CuGaMoO5 (space group C2/m, No. 12) by r2SCAN -> V/N 13.9 A^3/atom
Mn4SiTe2 (space group I4/mmm, No. 139) by r²SCAN+rVV10 -> compression modulus 28 GPa
Fe12V5O26(PO4) (space group C2, No. 5) by r²SCAN+U -> ΔEf -1.96 eV/atom
Zr2Nb2C3(201) surface (space group C2/m, No. 12) by r2SCAN -> WF 3.48 eV
Au2TiSi (space group Cmcm, No. 63) by r2SCAN -> net spin moment 0.00 Bohr magnetons per atom
ZnGeO2 (space group P212121, No. 19) by r2SCAN -> ΔEf -1.49 eV/atom
Ti3CTe (space group Pnma, No. 62) by r²SCAN+rVV10 -> net spin moment 0.00 Bohr magnetons per atom
spinel nickel germanate by r2SCAN -> maximum local magnetic moment 1.65 μB, saturation magnetisation μ_0M_s 0.00 T, energy by which FM order is favored over the best competing order -5 meV per magnetic atom; vs expt.: ordered moment = 2.2 μB (cubic, for Ni, 4.2 K)
Cu2SiO4 (space group Fddd, No. 70) by r²SCAN+U -> theoretical minimum vertical gap between the valence and conduction bands 2.19 eV
InTiO3 (space group P-1, No. 2) by r²SCAN+U (remark: the magnetic order is undecided) -> maximum local magnetic moment 0.68 μB, saturation magnetisation μ_0M_s 0.00 T
cubic KTO by PBEsol -> theoretical minimum vertical gap between the valence and conduction bands 2.74 eV; vs expt.: smallest direct gap = 4.35 eV (single crystal, spectroscopic ellipsometry)
La3MoAs5 (space group P21/c) by r²SCAN+rVV10 -> ΔEf -1.24 eV/atom
rock salt PaP by r2SCAN -> V/N 22.1 A^3/atom
Ca3WInAs5 (space group P-1, No. 2) by r2SCAN -> ρ 5.35 g cm⁻³, signed distance to the hull of all other phases (positive above) 63 meV atom⁻¹, cohesive energy Ec 3.91 eV/atom
Mg4VO5 (space group I4/m, No. 87) by r2SCAN -> ΔEf -2.81 eV/atom
Ba2Sb (space group I4/mmm), (001) surface by r²SCAN+rVV10 -> WF 1.64 eV
PaHfW (space group P3m1) by r2SCAN -> net spin moment 0.00 Bohr magnetons per atom
Ta6NbBi (space group Pmm2, No. 25) by r2SCAN -> compression modulus 189 GPa
MoCrAl2Ge2 (space group C2), double counting: fixed, bands: pbesol, kelvin: 600 by PBEsol+DMFT at 600 K with a fixed double counting -> magnetic-ion contribution to the states at the poorer edge of the DMFT gap (0 if there is no gap or a wide band sets it) 0.00 %
CaThNb2O8 (space group C2, No. 5) by G₀W₀@r²SCAN, before the exciton -> theoretical fundamental gap from G0W0 without electron–hole interaction 5.76 eV
La2MgGeO6 (space group Cc, No. 9) by HSE06 -> theoretical minimum vertical gap between the valence and conduction bands 5.37 eV
Ga3S7 (space group Pc) by r²SCAN+rVV10 -> ΔEf -0.59 eV/atom
CrTa19Nb4S16 (space group Pm, No. 6) by r²SCAN+rVV10 -> shear modulus 72 GPa, Young's modulus of elasticity 184 GPa
AgMgZnInTe4 (space group I-4, No. 82) by HSE06 -> theoretical Eg 1.73 eV